DFT results

[r²SCAN+rVV10] Al2SnTe [I-42d]: shear modulus G = 26 GPa, elastic modulus (E) = 66 GPa
[r²SCAN+U] CaCu2O3 [Cmmm]: shear modulus G = 52 GPa, elastic modulus (E) = 137 GPa
[GGA-PBEsol] YPd2Si2 [I4/mmm]: shear modulus G = 59 GPa, elastic modulus (E) = 155 GPa
[r²SCAN+U] V3Ru2AgO12 [P-1, #2]: shear modulus G = 37 GPa, elastic modulus (E) = 96 GPa
[r²SCAN+rVV10] Au2SrGeS4 [I222, #23]: shear modulus G = 11 GPa, elastic modulus (E) = 29 GPa
[r²SCAN] ZrHf4N4 [I4/m, #87]: shear modulus G = 128 GPa, elastic modulus (E) = 325 GPa
[r²SCAN] Ir3Zr2Si5 [Ibam, #72]: shear modulus G = 80 GPa, elastic modulus (E) = 213 GPa
[r²SCAN+rVV10] o-HfO2 [Pca21, #29]: shear modulus G = 122 GPa, elastic modulus (E) = 310 GPa [experiment: HfO2 (P21/c): shear modulus = 109.2 GPa (powder, sonic resonance at room temperature); HfO2 (phase not stated): Young's modulus = 220 GPa]